According to DFT (LDA), Zn3LaAl8 [P3m1] has a theoretical band gap of 0.0 eV. According to ωB97X, Cu2GaAlTe4 [I-4, #82] has a theoretical band gap of 5.7 eV. Measurements on Cu2GaAlTe4 (alloy, I-42d) find a band gap of 1.45 eV (nanostructure). At the WC level, VRu3 [P63/mmc, #194] (remark: doubtful: it includes the strain energy of another functional's geometry) shows a formation enthalpy of -0.1 eV atom⁻¹. At the DFT-PBEsol level, SrMg6InGa [P4mm, #99] shows an electronic density of states near the Fermi level (within about 0.4 eV) of 0.401 states/eV per atom, a GH of 22.53 GPa, a Hill-averaged Young's modulus of 56.68 GPa, a maximum zone-centre phonon frequency ω_max of the modelled cell of 252.1 1/cm, a mixing enthalpy with respect to P4/mmm SrMg6Ga2 and P4/mmm SrMg6In2 of 1.098 meV per atom and an isotropic Poisson ratio (VRH) of 0.258. At the hybrid DFT (HSE06) level, RuSn2 [I4/mcm, #140] (biaxially strained by -2% in the (110) plane) (remark: without LO-TO splitting) shows a highest-frequency Γ mode without LO–TO splitting of 258 1/cm. At the PBEsol+DMFT level, TiTa2V3N6 [P3m1, #156] shows a largest long-lived d-shell local moment in the paramagnetic state of 0.208 μ_B, a largest instantaneous d-shell magnetic moment of 1.681 μ_B and a QP mass enhancement of 1.231. According to DFT-PBEsol, Pt2CuGa [Fm-3m, #225] has a formation enthalpy of -0.4 eV atom⁻¹. According to rev-vdW-DF2, Nb2MoPt [Immm] has an electronic density of states near the Fermi level (within about 0.4 eV) of 1.080 states/eV per atom. According to DFT-PBEsol, Ag2LiInBr2Cl4 [P1, #1] has a theoretical band gap of 1.4 eV. At the DD-r2SCANH+SOC level, InGa2As2P [Cm, #8] shows a theoretical band gap of 0.7 eV. According to r2SCANh, WHfTiO6 [P1, #1] (remark: doubtful) has a theoretical direct band gap of 1.746 eV. According to DFT-PBEsol, WS3 [P4/nmm, #129] has a maximum zone-centre phonon frequency ω_max of the modelled cell of 536.6 1/cm. According to DFT (r2SCAN), HfZrV2Ge2 [I4mm, #107] (at the lattice parameters of HfZrNb2Ge2) (remark: without LO-TO splitting) has a highest-frequency Γ mode without LO–TO splitting of 252 1/cm. At the optB88-vdW level, SnGeSeTe [P21/m] (+1% uniaxial strain along [010]) shows an atomic volume of 29 Å^3/atom. At the r2SCAN+rVV10 level, Mg3ZnS3Te [Pm, #6] shows an atomic volume of 24 Å^3/atom. At the HSE03 level, Hf3ZrV4Sn4 [Amm2] (remark: doubtful: the cell and its end members may not have kept one structure) shows a mixing enthalpy with respect to I4/mmm HfVSn and I4/mmm ZrVSn of -1.655 meV per atom.